Simulation summary

Crystal & Symmetry & Case & Theory & V/N [A^3/atom] & observed \\
\hline
PbSiCl$_{6}$ & C2 & - & MACE-MPA-0+D3(BJ) (machine-learned potential) & 29.1 & - \\
tetragonal SrSnO$_{3}$ & I4/mcm & - & rigid-ion Morse (force field) & 13.4 & SrSnO3 (Pnma): volume = 13.13 Å³/atom (diffraction) \\
Zn2SeTe & P-4m2 & - & rev-vdW-DF2 & 26.4 & - \\
La$_{2}$ZnZrO$_{6}$ & R$\bar{3}$ & - & PBEsol & 13.1 & - \\
Fe$_{2}$Co$_{2}$PtNi & Amm2 & +1% (001) biaxial strain & EAM (force field) & 11.6 & - \\
Sn$_{3}$Ge$_{5}$ & Cm & - & PET-OMat-S (machine-learned potential) & 28.7 & - \\
Ni$_{3}$Ag$_{3}$Sn$_{2}$ & Pmm2 & -0.5% (010) biaxial strain & SevenNet-0 (machine-learned potential) & 16.1 & - \\
tetragonal LaVO$_{4}$ & I4$_{1}$/amd & - & PBEsol & 14.9 & LaVO4 (P21/c): volume = 13.91 Å³/atom (diffraction) \\
CrMnS$_{2}$ & P4/mmm & - & SevenNet-l3i5 (machine-learned potential) & 16.2 & - \\
Ga$_{3}$ScO$_{6}$ & Cm & -3.6% (001) biaxial strain & GFN1-xTB (tight binding) & 10.2 & - \\
stannite Cu$_{2}$ZnSnSe$_{4}$ & - & +0.8% (001) biaxial strain & PET-MAD-S 1.6 (machine-learned potential) & 23.3 & unstrained Cu2ZnSnSe4 (I-42m): volume = 22.93 Å³/atom (diffraction) \\
L11 CoPt & - & -3% [0001] uniaxial strain & SevenNet-0 (machine-learned potential) & 13.5 & unstrained CoPt (P4/mmm): volume = 13.34 Å³/atom (diffraction) \\